Calculated properties

At the r²SCAN level, epsilon-SnCu3 [Pmmn] shows a density ρ of 9.153 g/cc, a mean nearest-neighbour distance of 2.609 Å, a lattice constant a of 4.280 Å, a b of 5.477 Å, a c of 4.788 Å and an average distance from the Sn site to its 12 nearest neighbors of 2.733 Å. In experiments on it, the density is 8.9 g/cm³ (orthorhombic Cu3Ti type) and a = 4.32, b = 5.49, c = 4.74 Å (diffraction, on the paper's own axes).
At the r²SCAN level, trigonal Cu3V2Ti2 [P3m1] shows a density ρ of 6.871 g/cc, a mean nearest-neighbour distance of 2.418 Å, a lattice constant a of 4.788 Å, a c of 4.727 Å and a first-shell ⟨d⟩ at the V site of 2.803 Å.
According to PBEsol, tetragonal GaAu3Ba [I4mm] has a density ρ of 11.68 g/cc, a mean nearest-neighbour distance of 2.716 Å, a lattice constant a of 4.740 Å, a c of 10.10 Å and an average distance from the Ba site to its 16 nearest neighbors of 3.519 Å.
At the r²SCAN level, CoRhH6 [R-3] shows a density ρ of 5.590 g/cc, a mean nearest-neighbour distance of 1.587 Å, a lattice constant a of 4.061 Å, a c of 10.48 Å and an average distance from the H site to its 2 nearest neighbors of 1.625 Å.
At the PBEsol level, rhombohedral Ga2Cr5C3 [R-3m] shows a density ρ of 7.030 g/cc, a mean nearest-neighbour distance of 2.078 Å, a lattice constant a of 2.845 Å, a c of 44.03 Å and a first-shell ⟨d⟩ at the Cr site of 1.966 Å.
According to rev-vdW-DF2, Sb [R-3m] has a density ρ of 6.199 g/cc, a mean nearest-neighbour distance of 2.928 Å, a lattice constant a of 4.239 Å, a c of 25.16 Å and an average distance from the Sb site to its 3 nearest neighbors of 2.928 Å. Measurements on Sb (hex, R-3m) find a density of 6.697 g/cm³.
According to r²SCAN, cubic AlIrZrBe [P-43m] has a density ρ of 8.805 g/cc, a mean nearest-neighbour distance of 2.561 Å and a lattice constant a of 6.223 Å.
According to r²SCAN, cubic TiCu2O4 [Fd-3m] has a density ρ of 5.400 g/cc, a mean nearest-neighbour distance of 1.913 Å, a lattice constant a of 8.377 Å and an average distance from the Cu site to its 6 nearest neighbors of 2.074 Å.
At the r²SCAN level, tetragonal AgScMg2 [I4/mmm] shows a density ρ of 4.054 g/cc, a mean nearest-neighbour distance of 2.944 Å, a lattice constant a of 4.911 Å, a c of 13.69 Å and an average distance from the Ag site to its 8 nearest neighbors of 2.910 Å.
According to PBEsol, In2Al2PSb3 [P4mm] has a density ρ of 5.819 g/cc, a mean nearest-neighbour distance of 2.692 Å, a lattice constant a of 4.037 Å, a c of 11.90 Å and a first-shell ⟨d⟩ at the Al site of 2.802 Å.
According to PBEsol, monoclinic ZnPd5 [C2/m] has a density ρ of 11.54 g/cc, a mean nearest-neighbour distance of 2.713 Å, a lattice constant a of 4.721 Å, a b of 8.193 Å, a c of 4.719 Å and an angle between the a and c axes of the conventional cell of 109.7 degrees.
At the r²SCAN level, tetragonal Ge2Cd2STe3 [P4/mmm] shows a density ρ of 6.316 g/cc, a mean nearest-neighbour distance of 2.776 Å, a lattice constant a of 4.192 Å, a c of 11.74 Å and an average distance from the Cd site to its 6 nearest neighbors of 2.955 Å.